DFT results

When luzonite-type In0.25Ga0.75As ((001)-plane biaxial strain: -2.4%) is calculated with PET-OMAD-S+D3(BJ) (machine-learned potential), the mean atomic volume is 22.8 Å³ per atom.

When hexagonal Ca3VCAs2 (P-6m2) is calculated with r²SCAN, the mean atomic volume is 22.5 Å³ per atom.

We ran MACE-MPA-0 (machine-learned potential) on monoclinic ZrHf5C6 (C2/m) and found that its mean atomic volume is 12.7 Å³ per atom.

When cubic BaSrZrSnO6 (F-43m) ((001)-plane biaxial strain: +1.6%) is calculated with rigid-ion Morse (force field), the mean atomic volume is 14.5 Å³ per atom.

We ran GGA-PBE on FeB-type MnB (-1% strain applied along the [100] axis) and found that its mean atomic volume is 8.3 Å³ per atom. Measurements on unstrained MnB (Pnma) find a volume of 8.59 Å³/atom (300 K, diffraction).

When orthorhombic Ti2CSi (Pmmn) (at a pressure of 3 GPa) is calculated with r²SCAN+SOC, the mean atomic volume is 13.0 Å³ per atom.

When rhombohedral CuCNO (R3m) is calculated with MACE-MPA-0 (machine-learned potential), the mean atomic volume is 13.5 Å³ per atom.

We ran vdW-DF2 on hexagonal LaBr3 (P6_3/m) ((0001)-plane biaxial strain: -2.4%) and found that its mean atomic volume is 33.3 Å³ per atom. In the lab, unstrained LaBr3 (P63/m) shows a volume of 30.98 Å³/atom (diffraction).

We ran GFN1-xTB (tight binding) on rock-salt TiC (Fm-3m) (at 5 GPa) and found that its mean atomic volume is 9.6 Å³ per atom. Experimentally, TiC (Fm-3m) at ambient pressure has a volume of 10.13 Å³/atom (diffraction).

When 2H-CuGaO2 (P6_3/mmc) ((11-20)-plane biaxial strain: -1%) is calculated with PET-OMAD-S (machine-learned potential), the mean atomic volume is 10.8 Å³ per atom. Experimentally, unstrained CuGaO2 (R-3m) has a volume of 11.32 Å³/atom (diffraction).

We ran PET-OMAD-S (machine-learned potential) on orthorhombic TaSi (Cmmm) and found that its mean atomic volume is 15.4 Å³ per atom.

We ran GGA-PBE on La4TeS3O4 (Cm) (+0.5% biaxial strain in the (100) plane) and found that its mean atomic volume is 20.8 Å³ per atom.

We ran revTPSS on Ta2HfNbV2C4 (Pm) and found that its mean atomic volume is 12.1 Å³ per atom.

When ScTaO4 (P-4m2) is calculated with r²SCAN, the mean atomic volume is 10.6 Å³ per atom.

We ran PET-MAD-S 1.6 (machine-learned potential) on tetragonal GeSc2Se2Te2 (I-4m2) and found that its mean atomic volume is 26.8 Å³ per atom.

We ran DFT-LDA on trigonal ordered Al0.5Ga0.5N (P3m1) and found that its mean atomic volume is 10.7 Å³ per atom.

When rhombohedral ordered In0.4Ga0.6As (R3m) is calculated with r²SCAN, the mean atomic volume is 25.0 Å³ per atom.

We ran PBE+U on trigonal Ba3Sr2Cr5O14 (P-3m1) and found that its mean atomic volume is 14.4 Å³ per atom.

When triclinic ordered ZnSe0.5Te0.5 (P1) is calculated with DFT-LDA, the mean atomic volume is 24.5 Å³ per atom.

We ran RPBE on hcp Mg (P63/mmc) (at 1.5 GPa) and found that its mean atomic volume is 22.7 Å³ per atom. In the lab, Mg (P63/mmc) at ambient pressure shows a volume of 23.24 Å³/atom (diffraction).

We ran PET-OMat-S (machine-learned potential) on InFe3O6 (R3) and found that its mean atomic volume is 11.2 Å³ per atom.

When monoclinic ordered Sn0.3Ge0.4Si0.3 (Cm) is calculated with PET-MAD-S 1.6 (machine-learned potential), the mean atomic volume is 25.5 Å³ per atom.

When Pb2HfTiO6 (R3m) is calculated with GGA-PBEsol, the mean atomic volume is 13.2 Å³ per atom.

When tetragonal La3In4Cl (I4/mcm) ((100)-plane biaxial strain: -1.5%) is calculated with GGA-PBEsol, the mean atomic volume is 26.5 Å³ per atom.